Simulation summary

When ordered Mg0.8Zn0.2Se (space group Cmc2_1) (temperature: 300) is calculated with r²SCAN, the lattice thermal conductivity along the most conductive direction at 300 K (BTE, r2SCAN) is 13.96 W/(m K), the mean κ_lat at 300 K with no phonon–isotope scattering (r2SCAN phonon BTE) is 12.68 W/(m K), the proportion of heat-carrying phonon scattering due to four-phonon interactions in an r2SCAN BTE calculation at 300 K is 14.6 %, the MFP below which phonons contribute 50% of κ_lat at 300 K (r²SCAN, BTE) is 122.7 nm, the r2SCAN-BTE κ_l ∥ a at 300 K is 10.33 W/(m K) and the BTE-calculated b-direction phonon thermal conductivity κ_ph at 300 K in r2SCAN is 11.79 W/(m K).
We ran r²SCAN on In4GeSe4 (space group Pa-3) and found that its lattice thermal conductivity along the most conductive direction at 300 K (BTE, r2SCAN) is 2.85 W/(m K).
When ordered Mg0.5Cd0.5Se (space group I-42d) (temperature: 300) is calculated with r²SCAN, the lattice thermal conductivity along the most conductive direction at 300 K (BTE, r2SCAN) is 5.91 W/(m K), the mean κ_lat at 300 K with no phonon–isotope scattering (r2SCAN phonon BTE) is 6.02 W/(m K), the proportion of heat-carrying phonon scattering due to four-phonon interactions in an r2SCAN BTE calculation at 300 K is 17.5 %, the MFP below which phonons contribute 50% of κ_lat at 300 K (r²SCAN, BTE) is 139.5 nm, the r2SCAN-BTE κ_l ∥ a at 300 K is 5.91 W/(m K) and the BTE-calculated b-direction phonon thermal conductivity κ_ph at 300 K in r2SCAN is 5.91 W/(m K).
We ran r²SCAN on half-Heusler ZrIrSb (temperature: 300) and found that its lattice thermal conductivity along the most conductive direction at 300 K (BTE, r2SCAN) is 19.48 W/(m K), its mean κ_lat at 300 K with no phonon–isotope scattering (r2SCAN phonon BTE) is 20.13 W/(m K), its proportion of heat-carrying phonon scattering due to four-phonon interactions in an r2SCAN BTE calculation at 300 K is 6.0 %, its MFP below which phonons contribute 50% of κ_lat at 300 K (r²SCAN, BTE) is 49.1 nm, its r2SCAN-BTE κ_l ∥ a at 300 K is 19.48 W/(m K) and its BTE-calculated b-direction phonon thermal conductivity κ_ph at 300 K in r2SCAN is 19.48 W/(m K). When it is measured, the thermal conductivity is 9.3 W/(m K) (polycrystal, 97% dense, 300 K, laser flash).
When ThNiSn (space group F-43m) is calculated with r²SCAN, the lattice thermal conductivity along the most conductive direction at 300 K (BTE, r2SCAN) is 6.58 W/(m K) and the increase in κ_L from natural abundance to isotopically pure at 300 K in r2SCAN is 1.45 %.
When Ag2ZnSiTe4 (space group I-4) (temperature: 300) is calculated with r2SCAN+rVV10, the lattice thermal conductivity along the most conductive direction at 300 K (BTE, r2SCAN) is 1.06 W/(m K), the mean κ_lat at 300 K with no phonon–isotope scattering (r2SCAN phonon BTE) is 1.05 W/(m K), the proportion of heat-carrying phonon scattering due to four-phonon interactions in an r2SCAN BTE calculation at 300 K is 25.8 %, the MFP below which phonons contribute 50% of κ_lat at 300 K (r²SCAN, BTE) is 40.1 nm, the r2SCAN-BTE κ_l ∥ a at 300 K is 1.06 W/(m K) and the BTE-calculated b-direction phonon thermal conductivity κ_ph at 300 K in r2SCAN is 1.06 W/(m K).
When BiInTe2 (space group R-3m) (temperature: 300) is calculated with r²SCAN (remark: without scattering by electrons), the lattice thermal conductivity along the most conductive direction at 300 K (BTE, r2SCAN) is 1.04 W/(m K), the mean κ_lat at 300 K with no phonon–isotope scattering (r2SCAN phonon BTE) is 0.96 W/(m K), the r2SCAN-BTE κ_l ∥ a at 300 K is 1.04 W/(m K), the BTE-calculated b-direction phonon thermal conductivity κ_ph at 300 K in r2SCAN is 1.04 W/(m K) and the lattice thermal conductivity along [001] at 300 K obtained by solving the BTE with r2SCAN force constants is 0.80 W/(m K).
When sodium orthotellurate (space group R-3) is calculated with r²SCAN, the lattice thermal conductivity along the most conductive direction at 300 K (BTE, r2SCAN) is 4.57 W/(m K).
When SrGa4Se7 (space group Pc) (temperature: 300, grain: 20) is calculated with r2SCAN+rVV10, the lattice thermal conductivity along the most conductive direction at 300 K (BTE, r2SCAN) is 0.85 W/(m K), the mean κ_lat at 300 K with no phonon–isotope scattering (r2SCAN phonon BTE) is 0.63 W/(m K), the proportion of heat-carrying phonon scattering due to four-phonon interactions in an r2SCAN BTE calculation at 300 K is 12.4 %, the MFP below which phonons contribute 50% of κ_lat at 300 K (r²SCAN, BTE) is 12.2 nm, the r2SCAN-BTE κ_l ∥ a at 300 K is 0.83 W/(m K) and the BTE-calculated b-direction phonon thermal conductivity κ_ph at 300 K in r2SCAN is 0.52 W/(m K).
We ran r²SCAN on strontium metavanadate (space group Pbcn) and found that its lattice thermal conductivity along the most conductive direction at 300 K (BTE, r2SCAN) is 3.93 W/(m K).
When CuInW2O8 (space group C2/c) is calculated with r²SCAN, the lattice thermal conductivity along the most conductive direction at 300 K (BTE, r2SCAN) is 4.95 W/(m K).
When AuScO2 (space group R-3m) is calculated with r²SCAN, the lattice thermal conductivity along the most conductive direction at 300 K (BTE, r2SCAN) is 20.49 W/(m K) and the increase in κ_L from natural abundance to isotopically pure at 300 K in r2SCAN is 0.04 %.
We ran r2SCAN+rVV10 on Th6PtC4 (space group C2/m) (temperature: 300) (remark: without scattering by electrons; metallic, and in good metals electrons carry most of the heat; the lattice part leaves out scattering by electrons, so may be too high) and found that its lattice thermal conductivity along the most conductive direction at 300 K (BTE, r2SCAN) is 1.55 W/(m K), its mean κ_lat at 300 K with no phonon–isotope scattering (r2SCAN phonon BTE) is 1.37 W/(m K), its r2SCAN-BTE κ_l ∥ a at 300 K is 1.41 W/(m K), its BTE-calculated b-direction phonon thermal conductivity κ_ph at 300 K in r2SCAN is 1.16 W/(m K) and its lattice thermal conductivity along [001] at 300 K obtained by solving the BTE with r2SCAN force constants is 1.47 W/(m K).
We ran r2SCAN+rVV10 on Be4Se3S (space group P-4m2) and found that its lattice thermal conductivity along the most conductive direction at 300 K (BTE, r2SCAN) is 75.95 W/(m K).
When MgAlCrS4 (space group Pnma) (temperature: 300) is calculated with r2SCAN+rVV10 (remark: without scattering by spins), the lattice thermal conductivity along the most conductive direction at 300 K (BTE, r2SCAN) is 9.89 W/(m K), the mean κ_lat at 300 K with no phonon–isotope scattering (r2SCAN phonon BTE) is 8.23 W/(m K), the r2SCAN-BTE κ_l ∥ a at 300 K is 5.25 W/(m K), the BTE-calculated b-direction phonon thermal conductivity κ_ph at 300 K in r2SCAN is 9.20 W/(m K) and the lattice thermal conductivity along [001] at 300 K obtained by solving the BTE with r2SCAN force constants is 9.89 W/(m K).
When MgCd7O8 (space group P3m1) is calculated with r²SCAN, the lattice thermal conductivity along the most conductive direction at 300 K (BTE, r2SCAN) is 7.92 W/(m K).
We ran r2SCAN+rVV10 on chalcopyrite BeSiAs2 (space group I-42d) and found that its lattice thermal conductivity along the most conductive direction at 300 K (BTE, r2SCAN) is 129.45 W/(m K).
We ran r²SCAN on Zn3Ta2O8 (space group C2/c) and found that its lattice thermal conductivity along the most conductive direction at 300 K (BTE, r2SCAN) is 6.42 W/(m K).
When InSbSe (space group Pnma) (temperature: 300) is calculated with r2SCAN+rVV10, the lattice thermal conductivity along the most conductive direction at 300 K (BTE, r2SCAN) is 5.97 W/(m K), the mean κ_lat at 300 K with no phonon–isotope scattering (r2SCAN phonon BTE) is 3.26 W/(m K), the proportion of heat-carrying phonon scattering due to four-phonon interactions in an r2SCAN BTE calculation at 300 K is 13.3 %, the MFP below which phonons contribute 50% of κ_lat at 300 K (r²SCAN, BTE) is 38.8 nm, the r2SCAN-BTE κ_l ∥ a at 300 K is 2.34 W/(m K) and the BTE-calculated b-direction phonon thermal conductivity κ_ph at 300 K in r2SCAN is 5.97 W/(m K).
We ran r²SCAN on Mg3ZnS4 (space group Pmn21) (temperature: 300) and found that its lattice thermal conductivity along the most conductive direction at 300 K (BTE, r2SCAN) is 14.45 W/(m K), its mean κ_lat at 300 K with no phonon–isotope scattering (r2SCAN phonon BTE) is 14.51 W/(m K), its proportion of heat-carrying phonon scattering due to four-phonon interactions in an r2SCAN BTE calculation at 300 K is 9.3 %, its MFP below which phonons contribute 50% of κ_lat at 300 K (r²SCAN, BTE) is 95.7 nm, its r2SCAN-BTE κ_l ∥ a at 300 K is 14.30 W/(m K) and its BTE-calculated b-direction phonon thermal conductivity κ_ph at 300 K in r2SCAN is 12.83 W/(m K).
We ran r2SCAN+rVV10 on Li2ZnSnSe4 (space group I-4) (temperature: 300) and found that its lattice thermal conductivity along the most conductive direction at 300 K (BTE, r2SCAN) is 8.06 W/(m K), its mean κ_lat at 300 K with no phonon–isotope scattering (r2SCAN phonon BTE) is 7.02 W/(m K), its 4ph share of heat-carrying phonon scattering at T = 300 K in vdW-corrected r2SCAN is 15.9 %, its MFP below which phonons contribute 50% of κ_lat at 300 K (r²SCAN, BTE) is 109.3 nm, its r2SCAN-BTE κ_l ∥ a at 300 K is 6.17 W/(m K) and its BTE-calculated b-direction phonon thermal conductivity κ_ph at 300 K in r2SCAN is 6.17 W/(m K).
When α-quartz BeF2 (space group P3121) is calculated with r²SCAN, the lattice thermal conductivity along the most conductive direction at 300 K (BTE, r2SCAN) is 3.57 W/(m K) and the increase in κ_L from natural abundance to isotopically pure at 300 K in r2SCAN is 0 %.
We ran r2SCAN+rVV10 on CaGa2Te4 (space group I422) (temperature: 300) and found that its lattice thermal conductivity along the most conductive direction at 300 K (BTE, r2SCAN) is 2.45 W/(m K), its mean κ_lat at 300 K with no phonon–isotope scattering (r2SCAN phonon BTE) is 1.42 W/(m K), its proportion of heat-carrying phonon scattering due to four-phonon interactions in an r2SCAN BTE calculation at 300 K is 11.9 %, its MFP below which phonons contribute 50% of κ_lat at 300 K (r²SCAN, BTE) is 16.2 nm, its r2SCAN-BTE κ_l ∥ a at 300 K is 0.86 W/(m K) and its BTE-calculated b-direction phonon thermal conductivity κ_ph at 300 K in r2SCAN is 0.86 W/(m K).
We ran r²SCAN on Zn3SeS2 (space group Cc) and found that its lattice thermal conductivity along the most conductive direction at 300 K (BTE, r2SCAN) is 19.31 W/(m K).
When ordered CuIn0.5Al0.5S2 (space group I-4) is calculated with r²SCAN, the lattice thermal conductivity along the most conductive direction at 300 K (BTE, r2SCAN) is 6.47 W/(m K).
When monoclinic zirconia (space group P2_1/c) is calculated with r²SCAN, the lattice thermal conductivity along the most conductive direction at 300 K (BTE, r2SCAN) is 11.61 W/(m K).
We ran r²SCAN on SrNd2O4 (space group Fd-3m) and found that its lattice thermal conductivity along the most conductive direction at 300 K (BTE, r2SCAN) is 10.70 W/(m K).
We ran r2SCAN+rVV10 on Ag2HgSnTe3S (space group Cm) and found that its lattice thermal conductivity along the most conductive direction at 300 K (BTE, r2SCAN) is 0.41 W/(m K).
When Cd4BeSe5 (space group I-4) is calculated with r2SCAN+rVV10, the lattice thermal conductivity along the most conductive direction at 300 K (BTE, r2SCAN) is 4.14 W/(m K).
We ran r2SCAN+rVV10 on Ag2HgGeTe4 (space group I-4) and found that its lattice thermal conductivity along the most conductive direction at 300 K (BTE, r2SCAN) is 0.43 W/(m K).
When YNiSb (space group F-43m) (temperature: 300) is calculated with r²SCAN, the lattice thermal conductivity along the most conductive direction at 300 K (BTE, r2SCAN) is 9.10 W/(m K), the mean κ_lat at 300 K with no phonon–isotope scattering (r2SCAN phonon BTE) is 9.33 W/(m K), the proportion of heat-carrying phonon scattering due to four-phonon interactions in an r2SCAN BTE calculation at 300 K is 12.0 %, the MFP below which phonons contribute 50% of κ_lat at 300 K (r²SCAN, BTE) is 23.8 nm, the r2SCAN-BTE κ_l ∥ a at 300 K is 9.10 W/(m K) and the BTE-calculated b-direction phonon thermal conductivity κ_ph at 300 K in r2SCAN is 9.10 W/(m K). In experiments on YNiSb (F-43m), the thermal conductivity is 2.3 W/(m K) (300 K, lattice part).
When Cu2MgSiTe4 (space group I-42m) is calculated with r²SCAN, the lattice thermal conductivity along the most conductive direction at 300 K (BTE, r2SCAN) is 6.41 W/(m K).